SCl4 in P3m1, no. 156 by rev-vdW-DF2 -> theoretical band gap 2.3 eV
Al8CoBa in Fm-3m, no. 225 by DFT (PBE) -> theoretical band gap 0.0 eV
cubic perovskite NiAgF3 by hybrid DFT (HSE06) -> theoretical band gap 3.6 eV
Mg3LuRbSe5 in P3m1, no. 156 by GW (G₀W₀@r2SCAN) -> theoretical band gap 4.0 eV
AlMgSiN3 in Cc, no. 9 by hybrid DFT (HSE06) -> theoretical band gap 5.5 eV
Rb3Na2Gd5O10 in P-1 by hybrid DFT (HSE06) -> theoretical band gap 4.9 eV
LiAs5O12 in P2_1/m, no. 11 by r2SCANh -> theoretical band gap 4.5 eV
LiBO2 in Pna21 by an optimally tuned hybrid -> theoretical band gap 12.0 eV; vs experimental value: LiBO2 (P21/c): optical gap 7.56 eV (vacuum-UV transmission cutoff)